crystal; symmetry; system; theory; remark; formation enthalpy [eV atom⁻¹]; experiment
Ga3NP2; Cmc21; -; LDA; -; -0.49; -
YSc5N6 (yttrium scandium nitride); P2/m; -; PBE; -; -1.85; -
ordered Al0.5In0.5N; Cm; -; MACE-MPA-0 (machine-learned potential); -; -0.69; -
NbAs (niobium monoarsenide); I41md; -; AM05; doubtful: it includes the strain energy of another functional's geometry; -0.74; -
ScTiB4 (scandium titanium boride); Immm; -; revPBE; doubtful: it includes the strain energy of another functional's geometry; -0.92; -
TaNbW2S8; Pmm2; -; rev-vdW-DF2; doubtful: it includes the strain energy of another functional's geometry; -1.07; -
BiSbSe4Sn; R3m; -; r2SCAN+rVV10; doubtful: it includes the strain energy of another functional's geometry; -0.38; -
GeO6Ti2; C222; -; vdW-DF-cx; -; -2.68; -
epsilon-Ti2N; P42/mnm; -; PBEsol; doubtful: it includes the strain energy of another functional's geometry; -1.63; formation enthalpy -397.4 kJ/mol (handbook value quoted as experimental)
ε-Au3In; -; -; PET-OMAD-S (machine-learned potential); -; -0.13; -
AsFe3Pt3Sb2; P-6; -; MACE-MPA-0 (machine-learned potential); doubtful: it relaxed to a cell whose proportions differ from the given one's by over 8%; 0.06; -
In5N2P3; Imm2; -; PET-OMAD-S (machine-learned potential); -; -0.03; -
6R-tantalum(IV) selenide; -; -; r2SCAN; doubtful: it includes the strain energy of another functional's geometry; -0.90; -
ordered Sb2Se2.5S0.5; Pmn21; -; r2SCAN+D3(BJ); doubtful: it includes the strain energy of another functional's geometry; -0.29; -
GaAl2N3 (gallium aluminum nitride); Cm; -; PBE+D3; -; -1.20; -
Ir2PdZnB2 (iridium palladium zinc boride); Cc; -; LDA; doubtful: it includes the strain energy of another functional's geometry; -0.26; -
Al2TaNbO8 (aluminum tantalum niobium oxide); Cm; -; PBE; -; -2.94; -
BeCSiTe; R3m; -; r2SCAN+D3(BJ); doubtful: it includes the strain energy of another functional's geometry; 0.59; -
S3Se4TeZr4; -; isolated sheet; RPBE; doubtful: it includes the strain energy of another functional's geometry; -1.34; -
Janus SSeSn; -; isolated sheet, number of layers: 1; PET-MAD-S 1.6+D3(BJ) (machine-learned potential); -; -0.43; -
LiCuZr4Sb6 (lithium copper zirconium antimonide); I-42m; -; PBEsol; -; -0.55; -
Al3As2GaP2; Pm; -; PBEsol; -; -0.47; -
MgBiSbO6; P42nm; -; r2SCAN+D3(BJ); -; -1.72; -
hexagonal germanium oxide; -; -; rSCAN; doubtful: it includes the strain energy of another functional's geometry; -1.75; formation enthalpy -557.82 kJ/mol (hexagonal, 298 K)